First-principles data

compound	space group	case	theory	remark	result	expt.
fluorite-type NiSi2	-	-	GFN1-xTB (tight binding)	-	atomic volume 15.0 A^3/atom	volume = 13.17 Å³/atom (diffraction)
TiO2	P3221	+1.6% uniaxial strain along [1-100], other dimensions held	GFN1-xTB (tight binding)	doubtful	hole conductivity effective mass (directional harmonic mean) 2.669 m_e	unstrained TiO2 (anatase, I41/amd): hole mass = 0.8 m_e
Na2TaNbO6	No. 148	[0001] axis strained uniaxially by -1%	DFT-LDA	-	E(ε) − E(0) 0.767 meV per atom; uniaxial stress (tension positive) -2.165 GPa	-
CsCu2Br3	No. 63	-	GGA-PBEsol	-	theoretical Eg^dir 1.732 eV	optical gap = 3.89 eV (powder, photoluminescence excitation peak at room temperature)
ZrPtS2Se2	No. 10	-	PBE+D3(BJ)	-	theoretical Eg^dir 0.585 eV	-
NaNbS3	No. 161	-	revPBE	doubtful: it includes the strain energy of another functional's geometry	formation energy from the elements -0.92 eV atom⁻¹	-
Ga2AlN3	Cm	-3% biaxial strain in the (100) plane	PET-OMAD-S (machine-learned potential)	-	E(ε) − E(0) 22.06 meV per atom; mean in-plane stress (negative in compression) -10.93 GPa	-
CrFeB8	C2/m	-	r²SCAN	doubtful: it includes the strain energy of another functional's geometry	formation energy from the elements -0.16 eV atom⁻¹	-
MoSSe	-	sheet, +3.6% uniaxial strain along a shortest lattice vector	PBE+rVV10L	without LO-TO splitting	maximum zone-center phonon frequency (no LO-TO splitting) 425 1/cm	-
Te	No. 221	-	GGA-PBEsol	-	average DOS within approximately ±0.2 eV of the Fermi level 0.541 states/eV per atom; mean carrier speed at the Fermi energy 16.18 10⁵ m/s	-
KYF4	No. 166	-3.6% [11-20] uniaxial strain, lateral dimensions fixed	GGA-PBEsol	-	average nearest-neighbor distance ⟨dNN⟩ 2.264 Å; d_min(Y–first shell) 2.138 Å; maximum first-shell bond length around yttrium 2.343 Å	-
TiNbN2	No. 123	(001) biaxial strain, ε = +0.75%	GGA-PBE	-	average DOS within approximately ±0.2 eV of the Fermi level 0.480 states/eV per atom; mean carrier speed at the Fermi energy 7.646 10⁵ m/s; E(ε) − E(0) 1.909 meV per atom; mean in-plane stress (negative in compression) 4.921 GPa	-
Al4As3Sb	R3m	+1% biaxial strain in the (0001) plane	PET-OMAD-S (machine-learned potential)	without LO-TO splitting	maximum zone-center phonon frequency (no LO-TO splitting) 358 1/cm	-
BAlSb2	No. 160	+1% (0001) biaxial strain, out-of-plane dimension fixed	r²SCAN	doubtful: the average over energy may be far from the value at the Fermi level itself, and can even change the other way	average DOS within approximately ±0.2 eV of the Fermi level 0.017 states/eV per atom	-
L12 MnPt3	-	-	GGA-PBE	-	atomic volume 15.1 A^3/atom	volume = 14.80 Å³/atom (diffraction)
NbTi3Si2Ge2	No. 6	-	PET-MAD-S 1.6 (machine-learned potential)	-	modulus of rigidity (Hill average) 72.26 GPa; modulus of elasticity (Hill average) 180.8 GPa; isotropic Poisson ratio (VRH) 0.251; polycrystalline longitudinal sound velocity 6.127 km/s; S-wave velocity of the polycrystalline material 3.534 km/s; Debye temperature from elastic constants 466.4 K	-